Computed values

rhombohedral Ba3Lu4O9 (space group R3) / r²SCAN / unit-cell parameter a: 5.999 angstrom / c-axis lattice parameter: 24.87 angstrom / crystallographic density Dx: 8.072 g/cc / average nearest-neighbor distance: 2.270 angstrom / mean interatomic distance between barium and its 3 nearest neighbouring atoms: 2.720 angstrom; vs experimental value: a = 6.03, c = 24.753 Å
tetragonal LiSrZn (space group P4/nmm) / AM05 / formation energy per atom: -0.05 eV per atom
monoclinic GdLaNO (space group P2/m) / r²SCAN / formation energy per atom: -2.40 eV per atom
monoclinic Ag2F7NaTi (space group Cm) / GGA-PBEsol / static relative permittivity: 11.1
orthorhombic AgAu2 (space group Immm) / r²SCAN / unit-cell parameter a: 2.903 angstrom / lattice constant b: 4.138 angstrom / c-axis lattice parameter: 8.719 angstrom / crystallographic density Dx: 15.91 g/cc / average nearest-neighbor distance: 2.899 angstrom
cubic MnNb (space group Pm-3m) / HSE / density of states within about 0.2 eV of the Fermi energy: 0.237 states/eV per atom / Fermi velocity averaged over the Fermi surface: 8.566 10⁵ m/s / Voigt–Reuss–Hill shear modulus: 128.0 GPa / VRH Young's modulus: 325.0 GPa / c11: 476.7 GPa / c12: 114.6 GPa
tetragonal In2ZnZr (space group P4/mmm) / GGA-PBEsol / density of states within about 0.2 eV of the Fermi energy: 0.261 states/eV per atom / Fermi velocity averaged over the Fermi surface: 8.387 10⁵ m/s / Voigt–Reuss–Hill shear modulus: 56.12 GPa / VRH Young's modulus: 141.0 GPa / c11: 163.9 GPa / c12: 58.44 GPa
monoclinic GeHfP4Sn2 (space group Cm) / r2SCAN+D3(BJ) / formation energy per atom: -0.09 eV per atom